Computed values

r2SCAN+rVV10 predicts that tetragonal ordered Cd0.25Zn0.75Se in P-4m2, tetragonal has a calculated E_gap of 1.54 eV. Experimentally, Cd0.25Zn0.75Se (alloy, F-43m) has a band gap of 2.46 eV (film, 15 K, photoluminescence).
DFT-HSE06 predicts that a randomly substituted solid solution of AgIn0.875Ga0.125Se2 in I-42d, tetragonal has a calculated E_gap of 0.98 eV.
DFT-HSE06 gives a random alloy of Bi4Te2.25Se0.75 in R-3m a calculated E_gap of 0.00 eV.
r2SCAN+rVV10 predicts that trigonal La2PbAt2 in P-3m1, trigonal has a calculated E_gap of 0.40 eV.
DFT-HSE06 predicts that a randomly substituted solid solution of LaTi0.625Ga0.375O3 in Pnma, orthorhombic has a calculated E_gap of 2.08 eV.
DFT-r2SCAN gives cubic NiTe2 (nickel ditelluride) in Pa-3, cubic a calculated E_gap of 0.00 eV. Experiment gives NiTe2 (P-3m1) a band gap of 0 eV (a metal, no gap).
DFT-HSE06 gives a randomly substituted solid solution of Bi2S0.75Se2.25 in Pnma, orthorhombic a calculated E_gap of 1.66 eV.
DFT-HSE06 gives a random alloy of Cu0.75Ag0.25InTe2 in I-42d a calculated E_gap of 1.00 eV.
r2SCAN+rVV10 gives rhombohedral NbSeS in R3m, rhombohedral a calculated E_gap of 0.23 eV.
DFT-r2SCAN gives Ba3SrRu2O9 in C2/c a calculated E_gap of 1.49 eV.
DFT-HSE06 predicts that a randomly substituted solid solution of W0.641Sn0.359S2 in R3m, rhombohedral (remark: The semilocal gap was 0.05 eV narrower at other k-points than at the end members' valleys, so the gap is too wide by about that) has a calculated E_gap of 0.18 eV.
DFT-HSE06 predicts that a randomly substituted solid solution of PbSe0.756S0.244 in Fm-3m, cubic has a calculated E_gap of 0.74 eV.
DFT-HSE06 predicts that a random alloy of Cd0.938Pb0.062S in P63mc has a calculated E_gap of 1.89 eV.
DFT-HSE06 predicts that a randomly substituted solid solution of LuV0.5Ni0.5O3 in Pnma, orthorhombic has a calculated E_gap of 2.05 eV.
DFT-HSE06 gives a randomly substituted solid solution of CuAl0.1Sc0.9O2 in R-3m, rhombohedral a calculated E_gap of 3.57 eV.
DFT-HSE06 gives a randomly substituted solid solution of InTa0.5Nb0.5O4 in P2/c, monoclinic a calculated E_gap of 4.96 eV.